Simulation summary

Crystal, Space group, experiment, Theory, Result
cubic perovskite H3KMg, -, volume 13.04 Å³/atom (diffraction), rev-vdW-DF2, atomic volume 12.7 Å³/atom
monoclinic FeLa2O6Pt, No. 12, -, DFT-r2SCAN, atomic volume 12.6 Å³/atom
PdCuH2, R-3m, -, DFT-r2SCAN, calculated E_gap 0.00 eV
Ti(N3)Cl3, Cm, -, r2SCAN+rVV10, net magnetization 0.00 μ_B/atom